alpha-B (R-3m), -3% uniaxial strain along [1-100] by GGA-PBEsol -> ε_s 9.8 [observed: unstrained B (β-rhombohedral, R-3m): static permittivity = 10.6 (DC)]
sodium peroxide (NaO) (No. 189), -2.4% biaxial strain parallel to (11-20) by GGA-PBE -> ε_s 5.7
RbO (No. 189), fixed KO cell by GGA-PBEsol -> ε_s 6.2
K4Cl3Br (No. 166), +1% biaxial strain parallel to (0001) by GGA-PBEsol -> ε_s 5.4
K2CuAs (Cmcm), at 1.5 GPa by GGA-PBE (remark: doubtful) -> ε_s 10.9
WTeO6 (R-3), +1% biaxial strain in the (0001) plane by GGA-PBE -> ε_s 36.9
β-lithium antimonide, +2.4% biaxial strain parallel to (111) by GGA-PBE -> ε_s 27.1
rock-salt silver(I) chloride (No. 225) by r2SCAN+D4 -> ε_s 10.3 [observed: static permittivity = 11.2 (293 K, at 10 kHz)]
half-Heusler SnPtTi (No. 216), +3% biaxial strain parallel to (001) by GGA-PBEsol (remark: doubtful) -> ε_s 26.9
HZO (HfZrO4) (No. 7), +1% biaxial strain parallel to (010) by r²SCAN -> ε_s 19.3 [observed: Hf0.5Zr0.5O2 (ferroelectric orthorhombic, Pca21): static permittivity = 40 (film, 10 nm, C-V measurement)]
B1 magnesium selenide, +1.2% biaxial strain parallel to (111) by GGA-PBEsol -> ε_s 18.4
Ti2AlCuO6 (No. 146), +2.4% biaxial strain parallel to (0001) by GGA-PBEsol (remark: doubtful) -> ε_s 32.3
ZrO2 (P42/nmc), +1% uniaxial strain along [110] by GGA-PBEsol -> ε_s 55.9 [observed: unstrained ZrO2 (tetragonal, P42/nmc): static permittivity = 26 (ceramic, 298 K, at 100 kHz)]
Zr3N4 (Fd-3m) by GGA-PBE (remark: doubtful) -> ε_s 156.1 [observed: Zr3N4 (amorphous): static permittivity = 36 (film, grown by atomic layer deposition)]
rutile germanium oxide (No. 136), under uniaxial strain of +1.5% in the [001] direction by GGA-PBEsol -> ε_s 14.0 [observed: unstrained GeO2 (P42/mnm): static permittivity = 14.5 (single crystal, in the basal plane, infrared reflectance)]
ZnMg2O3 (No. 12), -2% biaxial strain parallel to (001) by GGA-PBEsol -> ε_s 13.1
MoWTe4 (No. 8), P = 2 GPa by PBE+D3(BJ) (remark: doubtful) -> ε_s 19.8
Zr3Si3N8 (No. 146) by GGA-PBE -> ε_s 23.0
AgLi2Cl3 (No. 71), +1.6% biaxial strain parallel to (100) by GGA-PBEsol -> ε_s 30.6
wurtzite ZnS (P63mc) by r²SCAN -> ε_s 8.4 [observed: ZnS (sphalerite, F-43m): static permittivity = 7.9 (above 1 MHz)]
SnSiC2 (No. 186), -1.5% strain along the [0001] axis, no transverse cell relaxation by GGA-PBE -> ε_s 12.1
SnSiO4 (Cmmm), -3% biaxial strain in the (001) plane, other dimensions held by r²SCAN -> ε_s 11.5
PtHfSi (No. 216) by GGA-PBEsol -> ε_s 19.1
calcite-type zinc carbonate, +1% biaxial strain parallel to (0001) by GGA-PBEsol -> ε_s 10.3 [observed: unstrained ZnCO3 (R-3c): static permittivity = 9.58 (powder, coaxial line at 900 MHz)]
InGaAlP3 (P3m1) by GGA-PBEsol (remark: doubtful) -> ε_s 12.5
GaCu2ScO4 (No. 164), +1.6% strain along the [0001] axis, no transverse cell relaxation by GGA-PBEsol -> ε_s 12.4
calcium fluoride (CaF2) (No. 62) by GGA-PBEsol -> ε_s 12.0 [observed: CaF2 (fluorite, Fm-3m): static permittivity = 6.79 (at radio frequencies)]
BaTiO3 (Amm2), -1% biaxial strain in the (010) plane by GGA-PBEsol -> ε_s 114.4 [observed: unstrained BaTiO3 (orthorhombic, Amm2): static permittivity = 800 (213 to 268 K, approximate, below 1e8 Hz)]
CuLiS (No. 216), P = 8 GPa by GGA-PBEsol -> ε_s 9.7
ZnMg3O4 (No. 221) by r²SCAN -> ε_s 12.3
CdTeMoO6 (P-421m), +1.2% biaxial strain in the (001) plane by PBE+D3(BJ) -> ε_s 30.1
hexagonal cadmium(II) sulfide by GGA-PBEsol (remark: doubtful) -> ε_s 9.6 [observed: static permittivity = 9.53 (single crystal, SAW substrate)]